Computed values

Crystal & Space group & System & measured & Method & Remark & Result \\
\hline
YSc$_{3}$O$_{6}$ & R3 & - & - & r2SCAN+rVV10 & - & atomic volume 12.2 Å³/atom \\
CoNi$_{3}$ & I4/mmm & - & - & MEAM (force field) & - & atomic volume 11.0 Å³/atom \\
TiAl$_{3}$ & Cmmm & neutral aluminum-site vacancy (next to 10 Al and 2 Ti), 36-atom cell, Ti-rich growth conditions & - & r2SCAN & - & E$_{f}$ 0.29 eV \\
AlBP$_{2}$ & P$\bar{4}$m2 & - & - & PBEsol & doubtful: the cell and its end members may not have kept one structure & E$_{mix}$ (ref. AlP and BP, both F$\bar{4}$3m) 258.3 meV atom⁻¹ \\
Bi2S3 & R-3m & - & Bi2S3 (Pnma): volume 25.11 Å³/atom (diffraction) & rev-vdW-DF2 & - & atomic volume 26.1 Å³/atom \\
InGaAlAs3 & P3m1 & neutral As vacancy (next to 1 Al and 3 Ga), 24-atom cell & - & PBEsol & - & average outward relaxation of the first-neighbor shell around the defect -0.191 Å; max. displacement of host atoms 0.590 Å \\
ordered Hf$_{0.5}$Zr$_{0.5}$C & R$\bar{3}$m & neutral carbon-site vacancy, vs. pure elements, 28 atoms/cell & - & WC & doubtful: it includes the strain energy of another functional's geometry & E$_{f}$ 1.43 eV \\
Rb2SnO2 & P212121 & (100) surface, 5.9 Å film & - & PBE & - & VBM depth below vacuum 2.88 eV \\
γ-CuBr & F-43m & (110) surface, 15.8 Å film & - & PW91 & doubtful: it includes the strain energy of another functional's geometry & specific surface energy -0.04 J/m^2 \\
SrCaTiSnO$_{6}$ & I$\bar{4}$ & - & - & MACE-MPA-0 (machine-learned potential) & - & formation energy -2.82 eV/atom \\
CdZnSe2 & R3m & Ga substituting for Cd, 1 in 7 & - & r2SCAN & doubtful: it includes the strain energy of another functional's geometry & substitution energy E$_{sub}$ 1.14 eV \\
galena (PbS) & Fm$\bar{3}$m & neutral lead-on-sulfur antisite, 32-atom cell, Pb-rich growth conditions & - & PET-MAD-S 1.6 (machine-learned potential) & - & E$_{f}$ 1.68 eV \\